First-principles data

HSE06+D3 gives Gd4GaSbS9 (Aea2) (remark: in its own antiferromagnetic order) a magnetic moment of 0.00 μB per atom.
B3LYP gives Cr5Si3 (I4/mcm) a magnetic moment of 0.05 μB per atom.
revTPSS predicts that ZrAu2 (I4/mmm) has a magnetic moment of 0.00 μB per atom.
MS2 predicts that γ-titanium monoaluminide (remark: in its own antiferromagnetic order) has a magnetic moment of 0.00 μB per atom.
PBE0 predicts that CsGdZnTe3 (Cmcm) (remark: in its own antiferromagnetic order) has a magnetic moment of 0.00 μB per atom.
AM05 gives Sm2Mn3Sb4S12 (C2/m) (remark: in its own antiferromagnetic order; 4f moments left out) a magnetic moment of 0.00 μB per atom.
r2SCAN-L gives hexagonal dipalladium silicide a magnetic moment of 0.00 μB per atom.
LDA gives Fe7C3 (Pnma) a magnetic moment of 0.77 μB per atom.
HSE06+D3 predicts that L12 YPd3 has a magnetic moment of 0.00 μB per atom.
BLYP gives La5Si3 (I4/mcm) a magnetic moment of 0.00 μB per atom.
vdW-DF3-opt2 gives Ti2AlC MAX phase (P63/mmc) a magnetic moment of 0.00 μB per atom.
vdW-DF2 gives Fe4O5 (Cmcm) (remark: in its own antiferromagnetic order) a magnetic moment of 0.00 μB per atom.
vdW-DF2 predicts that Heusler Ni2TiGa (Fm-3m) has a magnetic moment of 0.00 μB per atom.
BLYP gives wolframite nickel tungsten oxide (remark: in its own antiferromagnetic order) a magnetic moment of 0.00 μB per atom.
r2SCAN0 predicts that VCl3 (vanadium trichloride) (R-3) has a magnetic moment of 0.50 μB per atom.
In experiments on Ni2MnIn (Fm-3m), the saturation moment per atom is 1.143 μB (low-temperature magnetization). r²SCAN predicts that Heusler Ni2MnIn has a magnetic moment of 1.24 μB per atom.